Calculated properties

Ti$_4$Cu (No. 87)
functional: hybrid DFT (HSE06)
theoretical bandgap energy: 0.00 eV

TiHfCAs (No. 186), on the lattice of TiNbCAs
functional: hybrid DFT (HSE06)
theoretical bandgap energy: 0.00 eV

ZnIn2ZrN4 (I-4)
functional: hybrid DFT (HSE06)
theoretical bandgap energy: 2.43 eV

SrBi$_2$O$_6$ (No. 162), +4.5% biaxial strain in the (10-10) plane, other dimensions held
functional: DFT (LDA)
theoretical bandgap energy: 1.05 eV
expt.: unstrained SrBi2O6 (P-31m): optical gap = 2.0 eV (diffuse reflectance)

Heusler NbCo2Al (Fm-3m), +1.6% biaxial strain in the (001) plane
functional: BEEF-vdW
theoretical bandgap energy: 0.00 eV

CClN (Pmmn), at 1.5 GPa
functional: HSE06+D3
theoretical bandgap energy: 7.02 eV

HfWMo2S8 (C2)
functional: r2SCAN+rVV10
remark: doubtful: the gap is so narrow that the bands may be crossed or inverted
theoretical bandgap energy: 0.02 eV

ordered Na$_{0.5}$Li$_{0.5}$NbS$_2$ (No. 164)
functional: TPSS
theoretical bandgap energy: 0.66 eV

KLiPdCl$_6$ (No. 149), -1.6% biaxial strain in the (11-20) plane
functional: hybrid DFT (HSE06)
theoretical bandgap energy: 2.68 eV

YAlGe (No. 63)
functional: hybrid DFT (HSE06)
theoretical bandgap energy: 0.00 eV

Au$_3$TaTe$_4$ (No. 215)
functional: evGW0@PBEsol
theoretical bandgap energy: 1.69 eV

TaNbC (No. 2)
functional: DFT (LDA)
theoretical bandgap energy: 0.00 eV

CsRbGeBr3Cl (I4mm)
functional: HISS
theoretical bandgap energy: 2.00 eV

MgScNS (No. 123)
functional: r2SCANh
theoretical bandgap energy: 1.60 eV

hexagonal InGaO3 (P63/mmc)
functional: DFT (LDA)
theoretical bandgap energy: 1.55 eV
expt.: InGaO3 (β-Ga2O3 type, C2/m): band gap = 3.3 eV (approximate)

CdHgZnSe$_3$ (No. 9)
functional: DFT-PBEsol
remark: doubtful: the gap is so narrow that the bands may be crossed or inverted
theoretical bandgap energy: 0.09 eV

CdTiSeO$_6$ (No. 149), on the lattice of CdTiTeO6
functional: GW (G0W0 from r2SCAN)
theoretical bandgap energy: 2.95 eV

Ca3SeC3 (Cmmm), +1.5% uniaxial strain along [010]
functional: vdW-DF-C09
theoretical bandgap energy: 0.38 eV

LuZrZnCd (I4/mmm)
functional: r2SCAN+SOC
theoretical bandgap energy: 0.00 eV

NaGaSe$_2$ (No. 122)
functional: DFT-PBEsol
theoretical bandgap energy: 1.75 eV

ordered In$_{0.5}$Ga$_{0.25}$Al$_{0.25}$As (No. 38)
functional: hybrid DFT (HSE06)
theoretical bandgap energy: 0.99 eV

NbAs (No. 109), +1% biaxial strain in the (110) plane
functional: vdW-DF3-opt2
theoretical bandgap energy: 0.00 eV
expt.: unstrained NbAs (I41md): band gap = 0 eV (a metal, no gap)

GaP (I4mm)
functional: HISS
theoretical bandgap energy: 0.00 eV
expt.: GaP (zincblende, F-43m): band gap = 2.3 eV (300 K)

Ga$_2$InAsS$_3$ (No. 8)
functional: TPSSh
theoretical bandgap energy: 1.41 eV

monoclinic AlNbO$_4$
functional: hybrid DFT (HSE06)
theoretical bandgap energy: 5.13 eV

InGe (No. 123)
functional: HISS
theoretical bandgap energy: 0.00 eV

Cd$_3$PbS$_3$Te (No. 156)
functional: HISS
theoretical bandgap energy: 1.54 eV

ZrTaNbRu$_3$ (No. 99)
functional: OFR2
theoretical bandgap energy: 0.00 eV

Si$_2$CGe (No. 186), -2.25% biaxial strain in the (0001) plane
functional: r2SCAN+D3(BJ)
theoretical bandgap energy: 0.00 eV

HfTi2GeO8 (Cmmm)
functional: mBJ
theoretical bandgap energy: 3.01 eV

VTa$_2$NbC$_4$ (No. 123), on the lattice of TiTa2NbC4
functional: r2SCAN+rVV10
theoretical bandgap energy: 0.00 eV

ordered Hf$_{0.5}$Ti$_{0.5}$Ge$_2$ (No. 38), +2.4% biaxial strain in the (001) plane, other dimensions held
functional: DFT (r2SCAN)
theoretical bandgap energy: 0.00 eV